DFT results

When orthorhombic CuSrO2 (-3% biaxial strain in the (010) plane) is calculated with optPBE-vdW (remark: doubtful: a missing or small moment may come from starting with too little spin, or none), the theoretical band gap Eg is 0.00 eV. When unstrained CuSrO2 (Cmcm) is measured, the band gap is 1.42 eV (single crystal, 300 K, polarized absorption).
We ran DFT-PBEsol on cubic HgKRbTe [F-43m] and found that its lowest zone-centre optic mode frequency (negative when imaginary) is 36.32 cm-1, its mean electronic dielectric constant ε∞ is 6.803, its static refractive index n(0) averaged over directions is 2.608 and its optical anisotropy Δn (ne − no) is 0.000.